First-principles data

Compound, Symmetry, System, Theory, Calculated smallest direct gap [eV], lab value
diamond (C), -, +1.5% uniaxial strain along [001], GW (G0W0@PBE), 7.202, "unstrained C (diamond, Fd-3m): smallest direct gap 7.4 eV (300 K)"
sodium zinc sulfide (Na6ZnS4), "P63mc, #186", -, HSE06@PBE, 3.219, band gap 3.47 eV (diffuse reflectance)
SnF2Br2, "Cmmm, #65", "+2.4% biaxial strain in the (010) plane, other dimensions held", HSE06, 2.710, -
cesium lutetium tin oxide (CsLuSn2O6), "I-42m, #121", -, HSE06@PBE, 2.414, -
chalcopyrite CdSnP2, I-42d, -, LDA, 0.478, band gap 1.2 eV
indium gallium aluminum oxide (InGa2AlO6), "R3, #146", "+3% uniaxial strain along [0001], other dimensions held", HSE06@PBE, 4.135, -
hafnium zirconium sulfide (HfZrS4), "P21/m, #11", -, r²SCAN, 1.313, -
GeS2, "I-42d, #122", +3% uniaxial strain along [110], GLLB-SC, 4.234, -